Simulation summary

Hg5SSe4 in I4/mmm by r²SCAN => volume 23.3 Å³/atom
ordered In0.5Ga0.5P in P3m1 by r²SCAN => volume 23.0 Å³/atom
MnIrCo4 in F-43m by r²SCAN => volume 12.0 Å³/atom
Ag5Cu3 in P4/mmm by EAM (force field) => volume 15.5 Å³/atom
C6PbSi5 in P-4m2 by r²SCAN+D3(BJ) => volume 11.3 Å³/atom
wurtzite zinc oxide in P63mc by rigid-ion Morse (force field) => volume 11.6 Å³/atom; vs experiment: volume = 11.90 Å³/atom (293 K, diffraction)
Au3Cu4InSn4 in I-42m by r²SCAN => volume 19.5 Å³/atom
Si7C in Cm by GGA-PBEsol => volume 17.2 Å³/atom
GeMgO4Zn in Cmc21 by MS1 => volume 9.7 Å³/atom
CHfNi in P-62m by r²SCAN+rVV10 => volume 11.0 Å³/atom
Ag2CuKO2 in I4/mmm by SOGGA => volume 16.0 Å³/atom
Ag2CdS3SiTe in Cm by PET-MAD-S 1.6 (machine-learned potential) => volume 24.1 Å³/atom
SrCu3Ag2 in P6/mmm by GGA-PBEsol => volume 17.6 Å³/atom
TiRh3 in Pm-3m, -1.5% uniaxial strain along [111] by r²SCAN => volume 13.8 Å³/atom; vs experiment: unstrained TiRh3 (Pm-3m): volume = 13.96 Å³/atom (diffraction)
NTi3 in P6322 by PET-OMat-S (machine-learned potential) => volume 13.8 Å³/atom
InN4Sc2Y in P4mm by MS0 => volume 12.7 Å³/atom
ordered Cd0.5Zn0.5O in P3m1 by r²SCAN+D4 => volume 13.8 Å³/atom
Ba2Cl2La2OS3 in Pm by MACE-MPA-0 (machine-learned potential) => volume 33.9 Å³/atom
L10 MnPd in P4/mmm, +3% uniaxial strain along [001] by r²SCAN => volume 14.9 Å³/atom; vs experiment: unstrained MnPd (P4/mmm): volume = 14.84 Å³/atom (diffraction)
F6RhSr in R-3 by r²SCAN => volume 15.5 Å³/atom
Mg2CdO3 in I4/mmm by PET-OMAD-S (machine-learned potential) => volume 10.9 Å³/atom
ClHgIn in F-43m by SevenNet-l3i5 (machine-learned potential) => volume 34.7 Å³/atom
CGaTaTi in P-3m1 by HSE => volume 13.8 Å³/atom
CrTa3 in P4/mmm, (100) biaxial strain, ε = +2% by PET-OMat-S (machine-learned potential) => volume 16.9 Å³/atom